DFT results

At the r2SCAN level, FeSb2O6 (P42/mnm) shows a shear elastic modulus of 97 GPa and a Young's modulus of 250 GPa.

At the r2SCAN+rVV10 level, rhombohedral sodium gallium germanide Na6GaGe2 (R-3m) shows a shear elastic modulus of 10 GPa and a Young's modulus of 26 GPa.

At the r2SCAN+U level, monoclinic copper niobium oxide CuNbO3 (C2/m) shows a shear elastic modulus of 25 GPa and a Young's modulus of 65 GPa.

According to r2SCAN, cubic magnesium aluminum oxide MgAl5O8 (F-43m) has a shear elastic modulus of 67 GPa and a Young's modulus of 180 GPa.

At the r2SCAN level, L12 Pd3La shows a shear elastic modulus of 47 GPa and a Young's modulus of 124 GPa.

According to r2SCAN, orthorhombic Mg-Pd-Pt compound MgPd4Pt (Cmmm) has a shear elastic modulus of 57 GPa and a Young's modulus of 154 GPa.

At the r2SCAN level, K2Ca2Ge2O7 (P-31m) shows a shear elastic modulus of 45 GPa and a Young's modulus of 115 GPa.

According to r2SCAN, rhombohedral ordered In0.5Al0.5Sb (R3m) has a shear elastic modulus of 27 GPa and a Young's modulus of 68 GPa.

According to r2SCAN+U, triclinic chromium hafnium oxide CrHf2O6 (P-1) has a shear elastic modulus of 118 GPa and a Young's modulus of 302 GPa.

According to r2SCAN+U, monoclinic V3O8H (P21/m) has a shear elastic modulus of 25 GPa and a Young's modulus of 61 GPa.

According to r2SCAN, orthorhombic AgLi2PS4 (Pmn21) has a shear elastic modulus of 15 GPa and a Young's modulus of 41 GPa.

At the r2SCAN+rVV10 level, tetragonal TlAsO4 (I41/a) shows a shear elastic modulus of 43 GPa and a Young's modulus of 116 GPa.

According to r2SCAN+rVV10, monoclinic ordered Cs0.5Li0.5F (C2/c) has a shear elastic modulus of 13 GPa and a Young's modulus of 34 GPa.

At the r2SCAN+rVV10 level, vacancy-ordered double perovskite Cs2TcCl6 (Fm-3m) shows a shear elastic modulus of 9 GPa and a Young's modulus of 22 GPa.

At the r2SCAN level, HfTi2 (P6/mmm) shows a shear elastic modulus of 65 GPa and a Young's modulus of 161 GPa.

At the r2SCAN+U level, lammerite (Cu3(AsO4)2) (P21/c) shows a shear elastic modulus of 51 GPa and a Young's modulus of 133 GPa.

At the r2SCAN level, cubic Ru-Mn-Al compound Ru2MnAl (Fm-3m) shows a shear elastic modulus of 141 GPa and a Young's modulus of 348 GPa.

At the r2SCAN level, monoclinic rubidium lithium titanium fluoride RbLiTiF6 (P21/c) shows a shear elastic modulus of 12 GPa and a Young's modulus of 32 GPa.

According to r2SCAN, monoclinic hafnium copper silicide Hf4CuSi4 (C2/m) has a shear elastic modulus of 106 GPa and a Young's modulus of 260 GPa.

According to r2SCAN+U, triclinic nickel tin fluoride NiSnF4 (P-1) has a shear elastic modulus of 32 GPa and a Young's modulus of 74 GPa.

According to r2SCAN, tetragonal Pd-Cu-Cd compound Pd2CuCd (I4/mmm) has a shear elastic modulus of 32 GPa and a Young's modulus of 90 GPa.

According to r2SCAN+rVV10, Ag6(TeO6)(O2) (R-3) has a shear elastic modulus of 13 GPa and a Young's modulus of 36 GPa.

At the r2SCAN level, rhombohedral Ti5C4O (R-3m) shows a shear elastic modulus of 171 GPa and a Young's modulus of 417 GPa.

According to r2SCAN, Co3In2O8 (C2/m) has a shear elastic modulus of 76 GPa and a Young's modulus of 203 GPa.

According to r2SCAN, tetragonal strontium titanium nitride SrTiN2 (P4/nmm) has a shear elastic modulus of 56 GPa and a Young's modulus of 148 GPa.

At the r2SCAN level, cubic zirconium aluminum nitride Zr3Al2N (P4132) (NSP calculation) shows a shear elastic modulus of 90.3 GPa and a Young's modulus of 225 GPa.

According to r2SCAN, SnTi2C MAX phase has a shear elastic modulus of 100 GPa and a Young's modulus of 245 GPa. When it is measured, the shear modulus is 83.9 GPa and the Young's modulus is 207.4 GPa.

According to r2SCAN, tetragonal zirconium telluride ZrTe4 (P4/mcc) has a shear elastic modulus of 23 GPa and a Young's modulus of 55 GPa.

At the r2SCAN+U level, trigonal MnSrTeO6 (P312) shows a shear elastic modulus of 54 GPa and a Young's modulus of 138 GPa.

According to r2SCAN, monoclinic copper hafnium selenide Cu2HfSe3 (C2/m) has a shear elastic modulus of 26 GPa and a Young's modulus of 68 GPa.

At the r2SCAN+rVV10 level, trigonal GaGeSb (P-3m1) shows a shear elastic modulus of 36 GPa and a Young's modulus of 90 GPa.

According to r2SCAN+rVV10, orthorhombic La3SiSb (Pnma) has a shear elastic modulus of 27 GPa and a Young's modulus of 70 GPa.